At the rev-vdW-DF2 level, InSbS [Pnma] shows a net spin moment of 0.00 μ_B/atom.
According to r2SCAN+DMFT at 600 K with a fixed double counting, D019 Mn3Ge has a sensitivity of the electrical resistivity to a factor-of-ten decrease in the assumed scattering rate of 1 %, a paramagnetic PF (DMFT, 600 K) of 0.1 μW/(cm K²) and an electronic contribution to the thermal conductivity of the paramagnetic phase at 600 K (DMFT) of 8.3 W/(m·K).
At the r²SCAN level, tetragonal SnPd5Y [#123] shows a ΔHf of -0.71 eV atom⁻¹.
At the HSE06 level, cubic PbPo [#225] shows an atomic volume of 36.7 Å3/atom. Measurements on it find a volume of 35.77 Å³/atom (diffraction).
According to r2SCAN+U, triclinic Mo2V4O13 [#1] (remark: the magnetic order is undecided) has a maximum atomic magnetic moment μ_max of 1.42 μ_B, a magnetization of 0.30 T and an energy change from FM to the most stable non-FM ordering of 1 meV per magnetic atom.
According to QSGW with the vertex, cubic Hg3MgTe4 [#215] has a vertex-corrected QSGW band gap of 0.98 eV and a minimum direct band gap from QSGW with vertex corrections of 0.98 eV.
According to HSE06, monoclinic AlCdCuTe3 [#8] has an a-axis lattice thermal conductivity at room temperature (BTE, HSE06) of 4.80 W/(m·K), a lattice contribution to the thermal conductivity along b at room temperature (Boltzmann transport, HSE06 hybrid functional) of 5.87 W/(m·K), a κL along c at room temperature (HSE06, phonon BTE) of 4.90 W/(m·K), a phonon mean-free-path at a normalised accumulated thermal conductivity of 0.5 at room temperature (Peierls–Boltzmann equation, HSE06) of 134.1 nm, a directionally averaged lattice thermal conductivity κL of the isotopically pure crystal at room temperature from the HSE06 phonon BTE of 5.27 W/(m·K) and a four-phonon scattering rate normalized to the total rate for heat-carrying phonons at room temperature (BTE at the HSE06 level) of 16.0 %.
At the r2SCAN's bands fitted to HSE06's (with spin-orbit coupling) level, alpha′-Ga2S3 [#9] shows a SOC-included HSE06 gap of the input bands of 2.96 eV.
According to r2SCAN+U, Cu5(SeO3)4Cl2 [P21/c] has a ΔHf of -0.87 eV atom⁻¹.
At the vdW-DF-cx level, δ-Al3Pd2 shows a calculated density of 6.14 g/cm3, an energy relative to competing phases of -14 meV atom⁻¹ and a DOS at EF of 0.24 per eV per atom. Measurements on it find a density of 6.132 g/cm³ (X-ray).
According to derived from AMSET without the carriers' screening of phonons (r2SCAN's bands fitted to HSE06's, with spin-orbit coupling), and from the phonons' Boltzmann equation (r2SCAN+U), ilmenite-type VCuO3 [#148] has a ZT_max (p-type, T = 300 K, calculated κph) of 0.0861.
At the PBEsol level, the (10-1) face of monoclinic AgIrNd2 [#11] shows a vacuum work function of 3.28 eV.
According to HSE06, ZnInGaO4 [R3m] has a theoretical Eg (direct) of 2.99 eV. Experimentally, ZnInGaO4 (R-3m) has a band gap of 3.5 eV (single crystal).
At the r²SCAN level, Ruddlesden–Popper Sr3Ti2O7 [I4/mmm] shows a calculated density of 5.05 g/cm3, an energy relative to competing phases of -2 meV atom⁻¹ and a cohesion energy of 6.28 eV atom⁻¹.
At the r2SCAN+rVV10, quasi-harmonic to first order level, rhombohedral Sn4KSe8 [#166] shows an isochoric temperature derivative of pressure at room temperature from r2SCAN of 0.71 MPa/K, a mode-averaged Grüneisen parameter at room temperature calculated with the r²SCAN functional of 0.57 and a r²SCAN orientation-averaged coefficient of linear thermal expansion at room temperature of 19.0 ppm/K.
At the r²SCAN level, tetragonal Fe2SrAs2 [#139] shows a ΔHf of -0.64 eV atom⁻¹.
According to r2SCAN+rVV10, monoclinic Ag2TeS3 [#9] has a lowest phonon frequency among zone-center optical and cell-doubling modes (dispersion-corrected r2SCAN) of 25 cm⁻¹.
At the r²SCAN level, tetragonal CuLaOS [#129] shows a shear modulus G of 43 GPa and a Young's modulus of 112 GPa.
According to r²SCAN, tetragonal Fe2HoSi2 [#139] has an imaginary part of the interband dielectric function averaged over 800–2500 nm of 27.4, a volume-normalized absorption cross-section of a small spherical particle in water, averaged over λ = 700–1350 nm of 6.7 μm² per μm³ and a volume-normalized absorption cross-section of a small spherical particle in water, averaged over λ = 400–700 nm of 17.1 μm² per μm³.
According to Boltzmann equation in the hybrid HSE06, MnO2 [I4/m] (remark: without scattering by spins) has a ratio of largest to smallest principal lattice thermal conductivity at room temperature from the phonon Boltzmann equation at the HSE06 level of 2.90, a phonon thermal conductivity κph in the direction where it is lowest, from the Boltzmann equation with HSE06 at room temperature of 37.36 W/(m·K), a direction-averaged lattice thermal conductivity κ_lat at room temperature from the HSE06 phonon BTE of 61.01 W/(m·K) and an orientation-averaged phonon thermal conductivity at room temperature for a crystallite size of 50 nm, calculated with the HSE06 hybrid functional of 19.1 W/(m·K). Experimentally, it has a thermal conductivity of 0.65 W/(m K) (α, 300 K, n-type, hydrothermally synthesized sample).
According to Boltzmann equation in r2SCAN+rVV10, with Ga's mass set to 209, Sc2GaP [Cmcm] (temperature: 300, grain: 20, mass of: Ga, mass: 209.0) has a mean relative phonon linewidth at room temperature (BTE, r2SCAN, one element's mass changed) of 0.64 %, a relative coherence contribution to the lattice thermal conductivity at room temperature (BTE, r2SCAN, one element's mass changed) of 0.97 %, a four-phonon contribution to the total scattering rate of heat-carrying phonons at room temperature with one element's mass modified (BTE, r2SCAN) of 9.4 % and a mean free path above which phonons carry half of the heat at room temperature (Boltzmann transport equation, r²SCAN, altered mass for one element) of 36.0 nm.
At the r2SCAN, Reuss's bound at 300 K level, GaP shows a Reuss bulk modulus KR at room temperature (r2SCAN) of 85.6 GPa. As measured, GaP (F-43m) has a bulk modulus of 89 GPa (cubic).
At the r²SCAN level, monoclinic HfAgRbTe3 [#11] shows a shear modulus G of 10 GPa and a Young's modulus of 26 GPa.
At the r2SCAN+rVV10 level, tetragonal Pb2BeMgAs4 [#82] shows a phonon MFP at 50% of cumulative κL at room temperature from the Boltzmann transport equation with r2SCAN of 249.4 nm and a Γ_4ph/Γ_total of heat-carrying phonons at room temperature (r2SCAN, BTE) of 11.7 %.